Simulation summary

* TaNb3O8 [C2/m], +2% uniaxial strain along [100]: DFT (PBE) density of states within about 0.4 eV of the Fermi level 0.460 states/eV per atom, energy relative to the unstrained cell 2.403 meV/atom, uniaxial stress, positive in tension 3.369 GPa
* Ta<sub>3</sub>W<sub>2</sub>Cr<sub>3</sub>N<sub>4</sub> [P4mm], -1.2% biaxial strain in the (001) plane: DFT (PBE) density of states within about 0.4 eV of the Fermi level 0.370 states/eV per atom, energy relative to the unstrained cell 7.475 meV/atom, mean in-plane stress, positive in tension -8.970 GPa
* CrN [I4/mmm], -4.5% biaxial strain in the (001) plane, other dimensions held: DFT-LDA density of states within about 0.4 eV of the Fermi level 0.764 states/eV per atom, largest spin moment on one atom 1.950 μB; vs expt.: unstrained CrN (phase not stated): ordered moment 2.4 μB (for Cr, 77 K)
* Re<sub>3</sub>CuZn<sub>4</sub> [Im-3m]: DFT (PBEsol) density of states within about 0.4 eV of the Fermi level 0.764 states/eV per atom
* In<sub>3</sub>Al<sub>2</sub>GaO<sub>9</sub> [P-3m1], on the lattice of La3Al2GaO9: DFT (PBE) (remark: doubtful) density of states within about 0.4 eV of the Fermi level 0.234 states/eV per atom
* TaNbMo<sub>2</sub>Al<sub>12</sub> [Pmmm]: vdW-DF density of states within about 0.4 eV of the Fermi level 0.398 states/eV per atom
* HfTa2C3 [P21/m]: DFT (r2SCAN) density of states within about 0.4 eV of the Fermi level 0.259 states/eV per atom, energy relative to the P2/m order -10.18 meV/atom
* HfMoN2 [P-6]: WC density of states within about 0.4 eV of the Fermi level 0.194 states/eV per atom
* WNb<sub>2</sub>SnS<sub>8</sub> [C2/m]: TPSS density of states within about 0.4 eV of the Fermi level 0.384 states/eV per atom
* Co [Fm-3m], no spin: DFT (PBE) density of states within about 0.4 eV of the Fermi level 2.088 states/eV per atom
* Ta<sub>3</sub>Nb<sub>4</sub>WC<sub>4</sub> [P3m1]: DFT (r2SCAN) density of states within about 0.4 eV of the Fermi level 0.342 states/eV per atom
* In<sub>2</sub>V<sub>2</sub>O<sub>3</sub>S<sub>3</sub> [C2], spins ferromagnetic: DFT (r2SCAN) density of states within about 0.4 eV of the Fermi level 0.259 states/eV per atom, spin polarisation near the Fermi level 96.05 %, largest spin moment on one atom 1.870 μB
* Hf<sub>3</sub>Ti<sub>4</sub>N<sub>7</sub> [Immm]: DFT (r2SCAN) density of states within about 0.4 eV of the Fermi level 0.371 states/eV per atom
* HfCd<sub>2</sub> [P6<sub>3</sub>/mmc], -1% biaxial strain in the (0001) plane: DFT (PBEsol) density of states within about 0.4 eV of the Fermi level 0.943 states/eV per atom, energy relative to the unstrained cell 2.662 meV/atom, mean in-plane stress, positive in tension -2.050 GPa
* tetragonal Pt2FeCr [P4/mmm, tetragonal]: DFT (r2SCAN) density of states within about 0.4 eV of the Fermi level 0.769 states/eV per atom, largest spin moment on one atom 3.276 μB
* SnTe2 [Fd-3m]: DFT (r2SCAN) density of states within about 0.4 eV of the Fermi level 0.565 states/eV per atom
* HfZr<sub>2</sub>N<sub>3</sub> [P-3m1], -1.2% uniaxial strain along [11-20]: WC density of states within about 0.4 eV of the Fermi level 0.319 states/eV per atom
* HfW<sub>2</sub>TiO<sub>8</sub> [Cmm2]: DFT (r2SCAN) density of states within about 0.4 eV of the Fermi level 0.398 states/eV per atom
* Co<sub>3</sub>NiSi<sub>8</sub> [R-3m], at 5 GPa: DFT (PBE) density of states within about 0.4 eV of the Fermi level 0.264 states/eV per atom
* HfMn6Sn6 [P6/mmm], +1.5% uniaxial strain along [0001], other dimensions held: DFT (PBEsol) density of states within about 0.4 eV of the Fermi level 0.553 states/eV per atom, spin polarisation near the Fermi level -3.02 %, largest spin moment on one atom 2.292 μB, energy relative to the unstrained cell 2.845 meV/atom, uniaxial stress, positive in tension 3.861 GPa; vs expt.: unstrained HfMn6Sn6 (P6/mmm): ordered moment 2.18 μB (powder, for Mn, 2 K, neutron diffraction)
* VNb<sub>2</sub>TaO<sub>8</sub> [P2/m], +2% uniaxial strain along [100], other dimensions held: DFT (PBE) (remark: doubtful) density of states within about 0.4 eV of the Fermi level 0.564 states/eV per atom, spin polarisation near the Fermi level -1.26 %, largest spin moment on one atom 0.258 μB, energy relative to the unstrained cell 5.338 meV/atom
* TaCrAl<sub>10</sub> [P312]: DFT (PBEsol) (remark: doubtful) density of states within about 0.4 eV of the Fermi level 0.358 states/eV per atom
* Pb<sub>2</sub>Si<sub>4</sub>C<sub>3</sub>Ge<sub>3</sub> [P3m1]: DFT (r2SCAN) density of states within about 0.4 eV of the Fermi level 0.096 states/eV per atom
* W<sub>3</sub>VSi<sub>8</sub> [P2/m]: DFT-LDA density of states within about 0.4 eV of the Fermi level 0.244 states/eV per atom
* Sr<sub>4</sub>MoFe<sub>3</sub>O<sub>12</sub> [P4/mmm]: DFT (PBE) density of states within about 0.4 eV of the Fermi level 0.292 states/eV per atom, spin polarisation near the Fermi level -34.00 %, largest spin moment on one atom 3.235 μB
* NbMoS<sub>4</sub> [P-3m1], +1.6% biaxial strain in the (0001) plane: r2SCAN+rVV10 (remark: doubtful: the average over energy may be far from the value at the Fermi level itself, and can even change the other way) density of states within about 0.4 eV of the Fermi level 0.347 states/eV per atom
* Sn3C2Ge [P3m1], at 12 GPa: DFT (r2SCAN) density of states within about 0.4 eV of the Fermi level 0.157 states/eV per atom
* Fe<sub>3</sub>Co<sub>4</sub>Ni<sub>2</sub>Si<sub>3</sub> [P-3m1]: AM05 (remark: doubtful: the average over energy may be far from the value at the Fermi level itself, and can even change the other way) density of states within about 0.4 eV of the Fermi level 0.965 states/eV per atom
* Zr<sub>7</sub>NbC<sub>4</sub> [R3m]: rev-vdW-DF2 density of states within about 0.4 eV of the Fermi level 0.473 states/eV per atom
* TiNbN<sub>2</sub> [C2/m], -0.8% uniaxial strain along [100]: DFT-LDA density of states within about 0.4 eV of the Fermi level 0.419 states/eV per atom, energy relative to the unstrained cell 0.856 meV/atom, uniaxial stress, positive in tension -3.333 GPa
* ZrTa8AlC6 [P-6m2], -1.6% biaxial strain in the (0001) plane: DFT (PBEsol) density of states within about 0.4 eV of the Fermi level 0.375 states/eV per atom, energy relative to the unstrained cell 11.47 meV/atom, mean in-plane stress, positive in tension -8.957 GPa
* Ti<sub>5</sub>CoSb<sub>2</sub> [I4/mcm], +3% biaxial strain in the (100) plane: DFT (PBE) density of states within about 0.4 eV of the Fermi level 1.331 states/eV per atom, energy relative to the unstrained cell 19.45 meV/atom, mean in-plane stress, positive in tension 5.552 GPa